compound; space group; case; functional; remark; result; experiment
TiTaO4; P2_1/c, #14; neutral Ta on the Ti site (Ta(Ti)), 36-atom simulation cell; GGA-PBEsol; -; "electronic density of states near the Fermi level (within about 0.4 eV) 0.490 states/eV per atom; spin polarisation near the Fermi level 21.31 %; total magnetic moment per cell 4.498 μ_B; maximum site-projected spin moment 0.509 μ_B"; -
MoPd8; I4/mmm, #139; -; GGA-PBEsol; -; "electronic density of states near the Fermi level (within about 0.2 eV) 0.884 states/eV per atom; G_H 78.77 GPa; Young's modulus E in the Hill approximation 210.9 GPa; elastic modulus C11 342.6 GPa; elastic modulus C12 126.6 GPa; elastic modulus C13 185.6 GPa"; -
CuSbSe; Pnma, #62; neutral Sb vacancy (V(Sb)), 24-atom simulation cell; HSE; -; computed E_LUMO − E_HOMO 0.000 eV; -
Ca5Ir3O12; P-62m, #189; H replacing O (H(O)) (5-fold site), site fraction 1/24; r²SCAN; doubtful: the average over energy may be far from the value at the Fermi level itself, and can even change the other way; electronic density of states near the Fermi level (within about 0.4 eV) 0.465 states/eV per atom; -
Fe3AuO; Cmcm, #63; B replacing O (B(O)), site fraction 1/6; r²SCAN; -; "electronic density of states near the Fermi level (within about 0.4 eV) 0.491 states/eV per atom; spin polarisation near the Fermi level -52.92 %; total magnetic moment per cell 55.92 μ_B; maximum site-projected spin moment 3.258 μ_B"; -
In4Ga4Se7Te; P1, #1; neutral Se vacancy (V(Se)) (site 7 of 7), 32-atom supercell, elemental reference states; HSE06+D3(BJ); doubtful: it includes the strain energy of another functional's geometry; formation enthalpy 3.0 eV; -
HfNbAg2Ge4; Imma, #74; -; GGA-PBEsol; -; mean atomic volume 17 Å³ per atom; -
cubic double perovskite strontium aluminum niobate; -; Rh replacing Al (Rh(Al)), site fraction 1/4; HSE; -; "computed max. energy gap near E_F 3.945 eV; computed E_LUMO − E_HOMO 3.945 eV"; -
InSb2Se3; P-3m1, #164; neutral Sb vacancy (V(Sb)) (3-fold site), 48-atom supercell, elemental reference states; HSE06+D3(BJ); doubtful: it includes the strain energy of another functional's geometry; formation enthalpy 2.2 eV; -
Hf2ZnIn; P4/mmm, #123; (110) facet, d_slab = 8.5 Å; HSE; doubtful: it includes the strain energy of another functional's geometry; γ_surf 1.6 J m⁻²; -
BaTa2Se6; C2/m, #12; -; DD-RSH-CAM; -; computed band gap 1.5 eV; -
PbTe2; Pnnm, #58; (001) facet, d_slab = 7.1 Å; GGA-PBEsol; -; workfunction 4.4 eV; -
Na3Ba3As2Bi; P-62m; (10-10) surface, 7.1 Å film; HISS+SOC; -; valence band maximum below the vacuum level 2.2 eV; -
V2Mo; -; (110)-oriented film, ca. 11 Å thick, outermost vanadium exchanged for silicon; HSE; -; computed band gap 0.0 eV; -
1T-vanadium(IV) selenide; -; Ag replacing vanadium (Ag(V)), site fraction 1/9; rVV10; doubtful; "electronic density of states near the Fermi level (within about 0.4 eV) 0.708 states/eV per atom; spin polarisation near the Fermi level 12.45 %; total magnetic moment per cell 1.696 μ_B; maximum site-projected spin moment 0.667 μ_B"; -
CsAgO; I4/mmm, #139; -; r²SCAN; -; "lattice parameter a 10.25 Å; cell parameter along the c axis 6.196 Å"; a = 10.243, c = 6.168 Å
rutile titanium(IV) oxide; -; Sn replacing Ti (Sn(Ti)), site fraction 1/8; HSE; -; "computed max. energy gap near E_F 3.503 eV; computed E_LUMO − E_HOMO 3.503 eV"; undoped TiO2 (rutile, P42/mnm): band gap = 3.0 eV (bulk)
LaPt2Ag3; P6/mmm, #191; -; r²SCAN; -; "lattice parameter a 5.448 Å; cell parameter along the c axis 4.647 Å"; -
Nb5Al3; I4/mcm, #140; -; PET-OMAD-S (machine-learned potential); without LO-TO splitting; highest Γ-point phonon frequency 487 cm^-1; -
YPd4Al3; R-3m; neutral Al vacancy (7-fold site), 32-atom cell, from the pure elements; HSE; doubtful: it includes the strain energy of another functional's geometry; formation enthalpy 2.4 eV; -
MnAu6Ag2; C2/m, #12; (001) facet, d_slab = 16.4 Å; PET-OMat-S (machine-learned potential); -; γ_surf 0.9 J m⁻²; -
Ti2CrCo; Fm-3m, #225; (110) facet, d_slab = 8.4 Å; vdW-DF-C09; -; workfunction 4.2 eV; -
As10Te3; R-3m, #166; neutral As self-interstitial (As(i)), 52-atom simulation cell; optB88-vdW; -; electronic density of states near the Fermi level (within about 0.4 eV) 0.276 states/eV per atom; -
cadmium diarsenide; P4_12_12, #92; (001) facet, d_slab = 15.5 Å; HSE; -; γ_surf 0.3 J m⁻²; -